Calculated properties

Ge3Si3N8 (P-6, hexagonal), (0001) in-plane biaxial strain of -0.75%
functional: HSE06@PBE
calculated minimum direct band gap: 4.657 eV

β-Si3N4, uniaxial strain ε = +1% along [0001]
functional: PBE0@PBE
calculated minimum direct band gap: 6.532 eV
experiment: unstrained Si3N4 (cubic spinel, Fd-3m): band gap = 4.8 eV (powder, soft X-ray absorption and emission spectroscopy)

GaAl2BN4 (P3m1, trigonal), pressurized to 3 GPa
functional: HSE06@PBE
calculated minimum direct band gap: 4.956 eV

CdBe4S5 (R3m, rhombohedral)
functional: DFT-PBEsol
calculated minimum direct band gap: 1.845 eV

Sb8Se6Te5S, ultrathin sheet, strained +3% along both in-plane axes
functional: HSE06@PBE
calculated minimum direct band gap: 1.036 eV

Cd4PTe2Br (Pmm2, orthorhombic), +2.4% strain along the [100] axis, no transverse cell relaxation
functional: HSE03
calculated minimum direct band gap: 0.947 eV

BN (F-43m)
functional: DFT-HSE06
calculated minimum direct band gap: 10.49 eV
experiment: BN (hexagonal (h-BN), P63/mmc): smallest direct gap = 6.4 eV (film, 300 K, photocurrent spectroscopy)

SnGeO2 (Cmc21, orthorhombic)
functional: PBEsol0
calculated minimum direct band gap: 3.639 eV

Hg2MgSeTe2 (I-4m2)
functional: DFT-PBE
remark: doubtful: the gap is so narrow that the bands may be crossed or inverted
calculated minimum direct band gap: 0.028 eV

MgZnO2 (R-3m), +2% biaxial strain in the (0001) plane
functional: GW (G0W0 from PBE)
calculated minimum direct band gap: 4.201 eV
experiment: MgZnO2 (alloy, P63mc): band gap = 4.5 eV (film)

Ag2TaNbO6 (R-3), +2% uniaxial strain along [0001], other dimensions held
functional: HSE06@PBE
calculated minimum direct band gap: 3.465 eV

Mg2CdZnO4 (Pm, monoclinic), +1.6% biaxial strain in (001), no Poisson relaxation
functional: DFT-r2SCAN
calculated minimum direct band gap: 1.686 eV

Y2GeSiO7 (Cm, monoclinic), uniaxial strain ε = -1.5% along [001]
functional: HSE06@PBE
calculated minimum direct band gap: 6.152 eV

MgCdSSe (P3m1, trigonal), (10-10) in-plane biaxial strain of -1.6%
functional: PW91
calculated minimum direct band gap: 1.349 eV

HfZrN2O (Cm, monoclinic), (010) in-plane biaxial strain of +3%
functional: DFT-r2SCAN
calculated minimum direct band gap: 2.320 eV

Ba3HfTi2O9 (Amm2, orthorhombic), uniaxial strain ε = +2.4% along [001]
functional: DFT-HSE06
calculated minimum direct band gap: 4.549 eV